Calculated properties

- Ti₄InAlC₂ (space group P6̄m2, #187), -1.5% biaxial strain in the (0001) plane: GGA-PBE cell volume per atom 14 A^3/atom
- InGaPSb (space group R3m, #160), +0.75% uniaxial strain along [0001]: GGA-PBEsol a 4.204 Å, unit cell dimension c 21.29 Å, calculated density 5.158 g/cc, average nearest-neighbor distance 2.556 Å, smallest first-neighbour distance of indium 2.540 Å, maximum first-shell bond length around indium 2.730 Å
- Ge₃Si₃N₈ (space group Pm, #6), +1.6% biaxial strain in the (010) plane: LDA electron band mass 0.42 mₑ
- Ti4Hf4CN7 (space group Amm2): MACE-MPA-0 (machine-learned potential) ΔH_f -1.7 eV/atom
- CuPt-ordered In2PAs (space group R3m), +0.5% uniaxial strain along [0001]: PET-OMAD-S (machine-learned potential) cell volume per atom 27 A^3/atom
- 10H-ZnS, at 1.5 GPa: Stillinger-Weber (force field) cell volume per atom 19 A^3/atom; vs experiment: ZnS (10-layer polytype, P63mc) at ambient pressure: volume 19.76 Å³/atom (diffraction)
- Au₂BiGaO₄ (space group P3̄m1, #164), on the lattice of Ag2BiGaO4: mBJ computed bandgap energy 1.1 eV
- Mg2ZrTiO6 (space group P4/mmm): GGA-PBE (remark: doubtful) reciprocal of the direction-averaged inverse hole effective mass 1.639 mₑ
- Ga₈Te₂Se₅S (space group P3m1, #156), -1.5% uniaxial strain along [11-20]: PBE+D3(BJ) (remark: doubtful: the gap is so narrow that the bands may be inverted) reciprocal of the direction-averaged inverse hole effective mass 0.264 mₑ
- YLuO3 (space group P3m1): MACE-MPA-0 (machine-learned potential) elastic stiffness c44 83.51 GPa, ν_VRH 0.357, v_L (polycrystal) 5.316 km/s, polycrystalline shear wave velocity 2.506 km/s, Debye temperature from elastic constants 354.6 K
- ZrVN2 (space group Pmmn): LDA mean density of states in a window of roughly ±0.2 eV centred on E_F 0.615 states/eV per atom, maximum local spin moment 0.000 μ_B
- Ni₃Au₃Sn₂ (space group Pm, #6), +0.5% biaxial strain in the (001) plane: GGA-PBE cell volume per atom 17 A^3/atom
- Fe3Ni3O8 (space group Imm2), +0.8% uniaxial strain along [001]: LDA (remark: doubtful) computed bandgap energy 0.0 eV
- TiNiSi4 (space group R-3m): LDA lowest q = 0 optical phonon frequency ν_opt (minus sign if imaginary) 160.5 cm-1
- MoPdSi (space group F4̄3m, #216): r²SCAN mean density of states in a window of roughly ±0.2 eV centred on E_F 0.430 states/eV per atom, average band velocity magnitude at E_F 1.936 10⁵ m/s, spin polarization P close to the Fermi level 91.70 %, maximum local spin moment 1.736 μ_B
- InGaS₂ (space group P6₃mc, #186): LDA electron band mass 0.15 mₑ